Calculations on Ba2SrAs2 (space group P-3m1) with DFT (PBEsol) yield a lowest zone-centre optic mode frequency (negative when imaginary) of 70.23 cm^-1.
Calculations on Rb4ZnSb2 (space group R-3m) with PET-MAD-S 1.6 (machine-learned potential) yield a volume per atom of 47.5 A^3/atom.
Calculations on ZrSi2C3 (space group Imm2) with sX-LDA yield a calculated E_gap of 0.76 eV.
Calculations on α-nitrogen (space group Pa-3) (at 3 GPa) with DD-r2SCANH yield a calculated Eg^dir of 13.45 eV. As measured, N2 (Pa-3) has an optical gap of 8.5 eV (film, 6 K, VUV absorption).
With AM05, we obtain for Mg2NbCu3 (space group P4/mmm) a volume per atom of 14.8 A^3/atom.
Calculations on ZnTlAlS3Te (space group P1) with rVV10 yield an effective mass of electrons of 0.18 m_e.
Calculations on Hf3C2O (space group P-3m1) with hybrid DFT (HSE06) yield an E_form of -1.58 eV per atom.
With DFT (PBEsol), we obtain for MnAg2AuS4 (space group I-42m) (under biaxial strain of +0.5% in the (001) plane) a magnetic moment per atom of 0.24 μ_B/atom.
With SOGGA, we obtain for tetragonal barium titanate (space group P4mm) a lowest zone-centre optic mode frequency (negative when imaginary) of -106.1 cm^-1, a mean high-frequency relative permittivity of 6.398, an orientationally averaged refractive index in the long-wavelength limit of 2.529 and an extraordinary minus ordinary refractive index of -0.114. In experiments on it, the electronic permittivity is 5.8 (square of refractive index), the refractive index is 2.4 (perovskite) and the size of the birefringence is 0.064 (single crystal, at 600 nm).
Calculations on Al2Sc2Zr (space group I4/mmm) with DFT (PBEsol) (remark: without LO-TO splitting) yield a highest-frequency Γ mode without LO–TO splitting of 296 cm^-1.
With PET-MAD-S 1.6 (machine-learned potential), we obtain for Li3Ag2HgAt6 (space group P31m) a volume per atom of 39.0 A^3/atom.
Calculations on B3N2P (space group I-4m2) (-2.4% uniaxial deformation along [110]) with hybrid DFT (HSE06) yield a calculated E_gap of 1.75 eV.
Calculations on M'-type gadolinium tantalate (+2% (001) biaxial strain, out-of-plane dimension fixed) with r2SCAN0 yield a largest single-site spin moment (m_max) of 6.963 μB, an elastic strain energy of 10.72 meV atom⁻¹ and an average in-plane stress (tensile positive) of 6.477 GPa.
With PET-OMat-S (machine-learned potential), we obtain for Li2HgBr2I2 (space group P1) (remark: without LO-TO splitting) a highest-frequency Γ mode without LO–TO splitting of 326 cm^-1.
With DFT (PBEsol), we obtain for A15 Ta3Sn a DOS near EF (about ±0.2 eV) of 1.213 states/eV per atom.
With r2SCAN+D3(BJ), we obtain for beta-arsenic telluride (under biaxial strain of +1.6% in the (0001) plane) a lowest zone-centre optic mode frequency (negative when imaginary) of -49.30 cm^-1.
Calculations on BaSe3 (space group P-421m) with hybrid DFT (HSE06) yield a calculated E_gap of 1.93 eV. When it is measured, the band gap is 1.6 eV (powder, optical absorption edge).
Calculations on ScPt2Cu (space group I4/mmm) with vdW-DF-cx yield a volume per atom of 15.1 A^3/atom.
With LAK, we obtain for Ti4RuIrSi4 (space group C2/m) (remark: doubtful: it includes the strain energy of another functional's geometry) a formation energy referenced to the Immm phases of Ti2IrSi2 and Ti2RuSi2 of -0.365 meV atom⁻¹.
Calculations on SrCa5O6 (space group C2/m) (-1% biaxial strain in the (001) plane) with DFT (PBEsol) (remark: without LO-TO splitting) yield a highest-frequency Γ mode without LO–TO splitting of 477 cm^-1.
With optB88-vdW, we obtain for YZrInGa (space group P4mm) (cell parameters taken from ScZrInGa) a DOS near EF (about ±0.2 eV) of 0.869 states/eV per atom.
Calculations on Ni2AuSn2 (space group P3m1) (at 3 GPa) with WC yield a volume per atom of 16.4 A^3/atom.
Calculations on ordered Mg1.75Zn0.25Sn (space group P-43m) with SCAN yield a volume per atom of 25.1 A^3/atom.
Calculations on ZnNb2B6 (space group P6/mmm) with hybrid DFT (HSE06) yield a lowest zone-centre optic mode frequency (negative when imaginary) of 127.2 cm^-1.
With DFT (PBEsol), we obtain for TaWGe2Si2 (space group Cmmm) a room-temperature resistivity of 13.2 μΩ·cm.
Calculations on SrZn2N2 (space group P-3m1) with DFT (r2SCAN) yield a volume per atom of 13.5 A^3/atom.
With DFT (PBEsol), we obtain for Nb3Bi (space group Pm-3n) an ω_max(Γ) of the simulation cell of 223.6 cm^-1, a VRH Poisson's ratio of 0.314, a longitudinal wave velocity of the polycrystalline aggregate of 5.029 km s⁻¹, an isotropic aggregate VS of 2.621 km s⁻¹ and a Debye temperature from elastic constants of 329.1 K.
With r2SCAN+D3(BJ)+SOC, we obtain for ordered In0.4Al0.6As (space group I-4m2) a volume per atom of 24.6 A^3/atom.
With DFT (r2SCAN), we obtain for GeSi2 (space group Imma) a distance from Ge to its farthest first-shell neighbor of 2.433 Å.
With rev-vdW-DF2, we obtain for AsSeI (space group P3m1) an E_form of -0.32 eV per atom.
With hybrid DFT (HSE06), we obtain for MgBiO3 (space group R-3) (-1% biaxial strain in the (10-10) plane) (remark: without LO-TO splitting) a highest-frequency Γ mode without LO–TO splitting of 638 cm^-1.
With r2SCAN-L, we obtain for aluminum vanadate (AlVO4) (space group F-43m) (remark: doubtful) a harmonic mean of the directional hole effective masses of 1.879 m_e.